* (benzene)tricarbonylchromium [No. 11], at p = 2 GPa: rVV10 (remark: doubtful: the cell isn't fully relaxed) cell volume per atom 9.7 Å^3/atom; vs lab value: C9H6CrO3 (P21/m) at ambient pressure: volume = 11.10 Å³/atom (100 K, diffraction)
* ordered Mg0.5Zn0.5GeO2 [No. 25]: rev-vdW-DF2 cell volume per atom 15.7 Å^3/atom
* RuLiO3 [No. 148]: SevenNet-l3i5 (machine-learned potential) ΔH_f -1.24 eV atom⁻¹
* Ir3Co3Cr2 [No. 69]: HSE06 hybrid DFT (remark: doubtful: the cell isn't fully relaxed) DOS within ~0.2 eV of E_F 0.531 states/eV per atom, spin polarisation of the electronic states near the Fermi level 16.90 %, maximum local spin moment 3.144 μB
* wurtzite MgTe [P63mc]: r2SCAN meta-GGA cell volume per atom 33.7 Å^3/atom; vs lab value: volume = 32.42 Å³/atom (diffraction)
* Al2CuPt3 [No. 156], fixed Ni3CuAl2 cell: r2SCAN meta-GGA DOS within ~0.2 eV of E_F 0.414 states/eV per atom, Hill shear modulus 143.8 GPa, VRH Young's modulus 391.4 GPa, C11 700.5 GPa, C12 367.6 GPa, C13 338.9 GPa
* ordered Mg0.75Zn0.25S [No. 215]: MACE-MPA-0 (machine-learned potential) cell volume per atom 22.4 Å^3/atom
* AlBr2I [No. 12]: MACE-MPA-0+D3(BJ) (machine-learned potential) cell volume per atom 29.7 Å^3/atom